Calculated properties

When Bi11Ni8Sc11 (C2) is calculated with hybrid DFT (HSE06), the calculated energy band gap is 0.00 eV.
We ran DFT (r2SCAN) on Al3Ni (Cmcm) and found that its shear elastic modulus is 53 GPa and its Young's modulus E is 138 GPa. In experiments on Al3Ni (Pnma), the Young's modulus is 143 GPa.
We ran r2SCAN+U+rVV10 on zinc-blende CoO (F-43m) and found that its formation energy from the elements is -1.19 eV per atom. Measurements on CoO (Fm-3m) find a formation enthalpy of -237.7 kJ/mol (298 K, Kubaschewski thermochemical tables).
When a (10-12) slab of Bi6IrO36Sc5Te6 (P321) is calculated with DFT (r2SCAN) (remark: may be polar), the surface formation energy is 0.96 J m-2.
We ran DFT (r2SCAN) on B7N5O3 (P-6m2) and found that its total magnetic moment per atom is 0.00 Bohr magnetons per atom.
We ran r2SCAN+rVV10 on C6LiTe2Y (P2_1/m) and found that its mass per unit volume is 4.05 g/cm³, its E_compound − E_competing phases is 49 meV per atom, its atomisation energy per atom is 6.29 eV per atom and its density of states at the Fermi level is 0.01 per eV per atom.
We ran DFT (r2SCAN) on Pt2MnAl (P4/mmm) and found that its largest atomic magnetic moment is 3.97 μ_B, its magnetization is 0.00 T, its absolute value of the spin polarization at E_F is 0.00 % and its energy gain of the FM state over the most stable alternative spin configuration is -131 meV per magnetic atom.
We ran DFT (r2SCAN) on a neutral Cu vacancy in KCuTiSe2S (Cmcm) (Cu-rich) and found that its E_form is 0.83 eV.
When the (210) surface of Zn4Te3Se (P-43m) is calculated with r2SCAN+rVV10, the surface formation energy is 0.70 J m-2.
We ran DFT-PBEsol on FNaO3Sr3 (I-43m) and found that its K_0 is 67 GPa.
When BaSc4Ir3Cu (P4/nmm) is calculated with DFT (r2SCAN), the formation energy from the elements is -0.79 eV per atom.
When N3NbZr2 (P-3m1) is calculated with DFT-PBEsol, the area-averaged γ of the equilibrium crystal shape (ECS) is 1.50 J m-2, the surface area fraction of the dominant form on the equilibrium crystal shape is 100 %, the degree of flatness of the equilibrium particle shape is 1, the equilibrium crystal shape (ECS) elongation is 1, the Wadell sphericity of the Wulff polyhedron is 0.81 and the E_form (5 nm NP) is -1.523 eV per atom.